Simulation summary

Mn5Ge2 (space group C2/c)
functional: r2SCAN
magnetic moment per atom: 2.53 μ_B/atom
measured: Mn5Ge2 (κ, low-temperature phase): saturation moment per atom 0.14 μB (100 K, N-type ferrimagnet, compensation point 395 K)

POI3 (space group Pmn21)
functional: HSE06+BSE
ground-state direct-exciton binding energy: 1.686 eV
lowest optically allowed excitonic transition energy: 2.363 eV

Zn2Au2LaCd (space group P-3m1), ε = +2.25% along [11-20], all other strain components zero
functional: SevenNet-0 (machine-learned potential)
strain-induced change in total energy: 3.688 meV/atom
uniaxial stress σ (positive in tension): 2.400 GPa

Pt5W (space group P4/mmm), 10 GPa
functional: EAM (force field)
volume: 14.9 Å^3/atom

Hg3STe2 (space group Imm2)
functional: LDA
remark: doubtful: it includes the strain energy of another functional's geometry
enthalpy of formation: -0.12 eV per atom

D024 Pd3Zr (space group P63/mmc)
functional: r2SCAN
lowest optical phonon frequency at Γ (imaginary shown as negative): 72.35 cm-1

ScNaAs2O7 (space group C2), ε_biax = +2% in the (001) plane
functional: HSE06
lattice constant a: 7.116 Å
unit cell dimension b: 8.965 Å
c: 4.760 Å
ρ: 3.693 g/cc
⟨d_NN⟩: 1.777 Å
shortest bond length from As to its first coordination sphere: 1.669 Å
measured: ScNaAs2O7 (C2): a = 6.959, b = 8.712, c = 4.817 Å (single crystal, 293 K, single-crystal X-ray diffraction, on the paper's own axes)

CdTe (space group R3m)
functional: r2SCAN
bulk modulus B: 40 GPa
measured: CdTe (zincblende, F-43m): bulk modulus 42.5 GPa (ultrasonic)

bcc Cs
functional: r2SCAN
C44: 1.22 GPa
ν (Hill average): 0.340
measured: C44 1.48 GPa (bcc, single crystal, 78 K), Poisson's ratio 0.295 (bcc, 298 K)

SnW3Se5Te3 (space group P3m1)
functional: rVV10
density of electronic states g(E) within roughly 0.4 eV on either side of the Fermi level: 0.489 states/eV per atom

ZrW2S5Te (space group P3m1)
functional: r2SCAN+D3(BJ)
density of electronic states g(E) within roughly 0.2 eV on either side of the Fermi level: 0.228 states/eV per atom

RhCuZn4 (space group C2/m)
functional: PBEsol
bulk modulus B: 142 GPa

CuNiAsO (space group P4/nmm), at the lattice parameters of PdCuAsO
functional: LDA
remark: doubtful
density of electronic states g(E) within roughly 0.2 eV on either side of the Fermi level: 0.566 states/eV per atom

V7Mo (space group P4/mmm)
functional: MS0
volume: 13.6 Å^3/atom

C14H10In2Cl4O4 (space group P-1)
functional: r2SCAN+D3(BJ)
lowest optical phonon frequency at Γ (imaginary shown as negative): 53.61 cm-1

NiMg7O8 (space group P4/mmm)
functional: SevenNet-l3i5 (machine-learned potential)
lowest optical phonon frequency at Γ (imaginary shown as negative): 158.6 cm-1